Computed values

At the mBEEF level, monoclinic MoZr$_{2}$Te$_{6}$ (C2/m, No. 12) (remark: doubtful: it includes the strain energy of another functional's geometry) shows a formation energy of -0.60 eV/atom.
According to HSE06+D3(BJ), monoclinic C$_{2}$H$_{6}$O$_{6}$ (P2$_{1}$/c, No. 14) (remark: doubtful: it includes the strain energy of another functional's geometry) has a formation energy of -1.08 eV/atom. In the lab, it shows a formation enthalpy of -1426 kJ/mol (298 K, combustion calorimetry).
At the PBEsol level, tetragonal SnAgPd$_{2}$ (P4/mmm, No. 123) shows a formation energy of -0.36 eV/atom.
According to r2SCAN, K2ZrCl4Br2 (I4/m) has a formation energy of -2.15 eV/atom.
According to PBEsol, PtCu5Al (R3m) has a formation energy of -0.06 eV/atom.
At the BLYP level, V6PtAl (Pm-3) (remark: doubtful: it includes the strain energy of another functional's geometry) shows a formation energy of -0.29 eV/atom.
At the LDA level, orthorhombic GaLuO$_{3}$ (Imma, No. 74) shows a formation energy of -2.96 eV/atom.
According to PBEsol, Ag6Cu2Zn (Fmmm) has a formation energy of 0.02 eV/atom.
At the HSE06 level, tetragonal FeNaCs$_{2}$ClF$_{5}$ (I4mm, No. 107) shows a formation energy of -2.63 eV/atom.
According to HSE06, rhombohedral Al$_{4}$Co$_{2}$Mn (R$\bar{3}$m, No. 166) (remark: doubtful: it includes the strain energy of another functional's geometry) has a formation energy of -0.27 eV/atom.
At the MS-B86bl level, orthorhombic Ga$_{3}$Ba$_{4}$Ge (Pmm2, No. 25) (remark: doubtful: it includes the strain energy of another functional's geometry) shows a formation energy of -0.44 eV/atom.
According to RPA@r2SCAN, CsKCa2P2 (P4mm) has a formation energy of -0.92 eV/atom.
At the optB88-vdW level, monoclinic Hf$_{4}$CN$_{3}$ (C2/c, No. 15) (remark: doubtful: it includes the strain energy of another functional's geometry) shows a formation energy of -1.87 eV/atom.
According to PBEsol, K3SbO4 (Imm2) has a formation energy of -1.55 eV/atom.
According to r2SCAN, Sr3PbCu2O6 (P-1) (P-1 order with 39% unlike pairs) has a formation energy of -1.97 eV/atom.
According to PBEsol+D3, orthorhombic HgCd$_{2}$Se$_{3}$ (Imm2, No. 44) (remark: doubtful: it includes the strain energy of another functional's geometry) has a formation energy of -0.40 eV/atom.